First-principles data

Q: What does PBE+D3(BJ) give for ordered AlTe0.5Se0.25S0.25 (No. 156)?
A: The hole effective mass (harmonic mean over directions) is 0.371 m0, the arithmetic mean of the Voigt and Reuss shear moduli is 17.67 GPa, the Young's modulus (Voigt–Reuss–Hill average) is 44.16 GPa, the elastic constant C11 is 83.83 GPa and the elastic constant C12 is 22.81 GPa.

Task: estimate the DFT-LDA result for Al3P2As (No. 156) (+1.5% axial strain in the [0001] direction).
Answer: lowest optical phonon frequency at Γ (imaginary shown as negative) 79.55 cm-1

Task: estimate the DFT (PBEsol) result for Pb4Sn3Se7 (No. 166) (R-3m ordering, 43% unlike pairs) (remark: doubtful: it includes the strain energy of another functional's geometry).
Answer: E_f -0.5 eV per atom

Task: estimate the LAK result for TaVO5 (No. 11) (+3% biaxial strain in (010), no Poisson relaxation).
Answer: theoretical direct band gap 2.053 eV

Task: estimate the DFT (PBEsol) result for ordered In0.5Ga0.5P (No. 156) (+1.8% [1-100]/[11-20] shear strain).
Answer: lowest optical phonon frequency at Γ (imaginary shown as negative) 60.05 cm-1

When ZnAl2Se4 (I-4) is measured, the volume is 23.58 Å³/atom (diffraction).
Q: What does PET-OMat-S (machine-learned potential) give for ZnAl2Se4 (I-4)?
A: The volume is 25 Å3/atom.

Q: What does PET-OMat-S (machine-learned potential) give for ordered NiGe0.5Si0.5 (No. 11)?
A: The bulk modulus is 146 GPa.

Q: What does DFT (PBEsol) give for Rb2LiOs2O6 (No. 148) (remark: doubtful: it includes the strain energy of another functional's geometry)?
A: The E_f is -1.3 eV per atom.

Q: What does DFT-LDA give for Ba2ZrNbO6 (No. 123)?
A: The N(E) within ~0.2 eV of E_F is 0.227 states/eV per atom.

Task: estimate the DFT (PBEsol) result for Bi2RuFeO6 (No. 146) (biaxially strained by +1% in the (0001) plane).
Answer: net magnetization 0.4 Bohr magnetons per atom

Task: estimate the r2SCAN+rVV10 result for ordered CoW0.5Mo0.5O4 (No. 3).
Answer: net magnetization 0.5 Bohr magnetons per atom

Q: What does DFT (PBEsol) give for Sb2MnFeO6 (No. 146) (+1% axial strain in the [0001] direction)?
A: The lattice parameter a is 5.520 Å, the length of lattice vector c is 13.78 Å, the ρ is 6.168 g/cm^3, the ⟨d_NN⟩ is 1.955 Å, the minimum first-shell distance around Mn is 1.907 Å and the maximum first-shell bond length around manganese is 2.017 Å.

Q: What does DFT (PBEsol) give for B2AlSb3 (No. 156) (remark: doubtful)?
A: The N(E) within ~0.4 eV of E_F is 0.119 states/eV per atom.

Q: What does DFT (PBEsol) give for hcp Mg (biaxially strained by -1% in the (0001) plane)?
A: The ε_⊥ (normal to the (0001) plane) is 0.531 %.

Task: estimate the PET-OMAD-S+D3(BJ) (machine-learned potential) result for In2TeSe (P63mc).
Answer: lowest optical phonon frequency at Γ (imaginary shown as negative) 19.96 cm-1

Task: estimate the DFT (PBEsol) result for K2NiF4-type K2MgF4.
Answer: volume 15 Å3/atom

Q: What does r2SCAN meta-GGA give for PbSi5C3Ge3 (No. 8)?
A: The ρ is 5.133 g/cm^3, the ⟨d_NN⟩ is 2.062 Å, the lattice parameter a is 20.01 Å, the b is 3.140 Å, the length of lattice vector c is 6.205 Å and the β (conventional cell) is 93.56 °.

Task: estimate the PBEsol+SOC result for TaNbC2 (P-6m2).
Answer: N(E) within ~0.2 eV of E_F 0.802 states/eV per atom and ⟨v_F⟩ 3.477 10⁵ m/s

Q: What does DFT (PBEsol) give for PdNiSi2 (No. 11)?
A: The minimum first-shell distance around Pd is 2.430 Å and the maximum first-shell bond length around palladium is 2.832 Å.

Q: What does DFT (PBEsol) give for HfZr2CN2 (No. 156) (under 6 GPa)?
A: The density of states at the Fermi level is 0.309 states/eV per atom.

Task: estimate the DFT (PBE) result for In4O4TeSe (No. 65) (lattice fixed to that of Bi4O4TeSe).
Answer: theoretical band gap 0.0 eV

Task: estimate the PET-OMat-S (machine-learned potential) result for TlGaPAs (P3m1).
Answer: bulk modulus 51 GPa

Q: What does PBE+SOC give for rock-salt ZrC?
A: The N(E) within ~0.2 eV of E_F is 0.150 states/eV per atom and the ⟨v_F⟩ is 5.405 10⁵ m/s.

Task: estimate the r2SCAN meta-GGA result for a 2D slab of WS2.
Answer: lattice parameter a 3.181 Å, ⟨d_NN⟩ 2.409 Å, thickness excluding van der Waals radii 3.118 Å, minimum first-shell distance around W 2.409 Å and maximum first-shell bond length around tungsten 2.409 Å

In the lab, Si3N4 (P31c) shows a volume of 10.49 Å³/atom (diffraction).
Q: What does PET-OMat-S (machine-learned potential) give for α-Si3N4?
A: The volume is 11 Å3/atom.

Q: What does GFN1-xTB (tight binding) give for ordered Sn0.25Si0.75C (No. 215) (biaxially strained by +0.5% in the (111) plane) (remark: doubtful)?
A: The hole effective mass (harmonic mean over directions) is 1.106 m0.

Q: What does PBE+D3(BJ) give for demicheleite-(Cl) (BiSCl) (-4.5% axial strain in the [010] direction)?
A: The average electron effective mass is 0.67 m0.

Task: estimate the r2SCAN+D3(BJ)-ATM result for Nb4TiCN4 (R3m) (at 5 GPa).
Answer: N(E) within ~0.2 eV of E_F 0.413 states/eV per atom

As measured, unstrained BN (cubic, F-43m) has an electronic permittivity of 4.5 (300 K).
Task: estimate the DFT (PBEsol) result for c-BN (+2.4% axial strain in the [110] direction).
Answer: mean electronic dielectric constant ε_∞ 4.662

Q: What does DFT (PBEsol) give for MoCr3O8 (No. 10) (-1.6% axial strain in the [001] direction)?
A: The lattice parameter a is 4.558 Å, the b is 2.885 Å, the length of lattice vector c is 8.879 Å, the ρ is 5.405 g/cm^3, the ⟨d_NN⟩ is 1.889 Å and the minimum first-shell distance around Mo is 1.897 Å.

When NiAl (Pm-3m) is measured, the volume is 11.96 Å³/atom (diffraction).
Q: What does MACE-MPA-0 (machine-learned potential) give for NiAl (No. 166)?
A: The volume is 12 Å3/atom.

Q: What does DFT (PBEsol) give for ordered Hf0.25Zr0.25Ti0.5Se2 (No. 25) (+2% biaxial strain in (001), no Poisson relaxation)?
A: The ⟨d_NN⟩ is 2.551 Å, the minimum first-shell distance around Se is 2.457 Å and the maximum first-shell bond length around selenium is 2.686 Å.